Simulation summary

KCrP2S7 (C2)
functional: r²SCAN+rVV10
maximum site-projected spin moment: 2.718 μB

zincite (ZnO), substitutional nitrogen on the oxygen site, 5.56% N-doped
functional: DFT-PBEsol
maximum site-projected spin moment: 0.232 μB

GeCrTe3 (R-3), sheet, 2 layers
functional: WC
maximum site-projected spin moment: 3.154 μB

α-Si3N4, substitutional sulfur on the nitrogen site (site 4 of 4), sublattice concentration 1/16
functional: mBJ
maximum site-projected spin moment: 0.073 μB

MnCl2 (C2/m)
functional: r²SCAN+rVV10
maximum site-projected spin moment: 4.458 μB

Cs2MnTe2 (C2/c)
functional: DFT-r2SCAN
maximum site-projected spin moment: 4.350 μB

LiAg, (110) film, about 11 Å thick, with Gd for the outermost Li
functional: DFT-r2SCAN
maximum site-projected spin moment: 7.412 μB

Ag2Co2AlGaO6 (Pmm2)
functional: DFT-HSE06
remark: not the ground state
maximum site-projected spin moment: 2.519 μB

Ag2InGaTe4 (I-4), substitutional tin on the gallium site, sublattice concentration 1/4
functional: HSEsol
maximum site-projected spin moment: 0.110 μB

MgFeClI2Br, sheet
functional: DFT-r2SCAN
maximum site-projected spin moment: 3.528 μB

CdMnSeTe(11-20) surface (R3m), 6.5 Å thick film
functional: DFT-PBE
remark: not the ground state
maximum site-projected spin moment: 4.801 μB

Ga5AlAs6 (R3), neutral As-on-Al antisite, 48-atom cell
functional: DFT (LDA)
maximum site-projected spin moment: 0.000 μB

InCr3O4Cl4, 2D form
functional: HSE03
maximum site-projected spin moment: 2.523 μB

LiCrSSe (R3m), (11-20) surface, 7.2 Å film
functional: DFT-PBE
maximum site-projected spin moment: 2.800 μB

Li2CuO2(010) surface (Immm), 7.4 Å thick film
functional: WC
maximum site-projected spin moment: 0.569 μB

Mg3Al2N4 (C2/c), Na substituting for Mg (12-fold site), 8.33% Na
functional: mBJ
maximum site-projected spin moment: 0.124 μB

KFe2As2(101) surface (I4/mmm), 3.6 Å thick film
functional: DFT-PBEsol
remark: doubtful: the k-mesh, or the interpolation on it, may be too coarse
maximum site-projected spin moment: 2.042 μB

Ag2Cr3S6Te (P-62m)
functional: DFT-HSE06
maximum site-projected spin moment: 1.570 μB

FePb2TaO6 (Fm-3m)
functional: DFT-r2SCAN
maximum site-projected spin moment: 4.152 μB
experiment: FePb2TaO6 (alloy, R3m): ordered moment 3.08 μB (for Fe, 10 K, neutron powder diffraction)

MnFeAl2F10 (C2/m)
functional: DFT-PBEsol
maximum site-projected spin moment: 4.648 μB

calcite-type NiCO3
functional: DFT-PBE
remark: not the ground state
maximum site-projected spin moment: 1.606 μB
experiment: ordered moment 1.9 μB (for Ni, at 4.5 K, by neutron diffraction, on a powder)

orthorhombic YMnO3 (Pnma)
functional: DFT-PBEsol
maximum site-projected spin moment: 3.234 μB
experiment: ordered moment 3.1 μB (orthorhombic, for Mn, helical magnetic structure, neutron diffraction)

MnCoF4 (Cmm2)
functional: AM05
maximum site-projected spin moment: 4.537 μB

NiPtF6 (R-3)
functional: DFT-PBE
maximum site-projected spin moment: 1.727 μB

CdCl2-type CoCl2 (R-3m), sheet, 2 layers
functional: rVV10
maximum site-projected spin moment: 2.507 μB

alpha-HfNBr, neutral nitrogen antisite on the bromine site, 24 atoms/cell
functional: PBE+D3(BJ)
remark: doubtful
maximum site-projected spin moment: 1.268 μB

TbAl4 (Imma)
functional: DFT-PBEsol
maximum site-projected spin moment: 5.901 μB

Al4As3Bi (P3m1), neutral aluminum-site vacancy (site 3 of 4), 32 atoms/cell
functional: DFT-HSE06
maximum site-projected spin moment: 0.169 μB

LiAgReI6 (R3)
functional: DFT (LDA)
maximum site-projected spin moment: 1.953 μB

MnGa2S4 (I-4)
functional: DFT-PBEsol
maximum site-projected spin moment: 4.044 μB

TiVO4(010) surface (Cmmm), 6.6 Å thick film
functional: vdW-DF2
maximum site-projected spin moment: 0.984 μB

Cs2ReCl6 (Fm-3m)
functional: DFT-PBE
maximum site-projected spin moment: 2.339 μB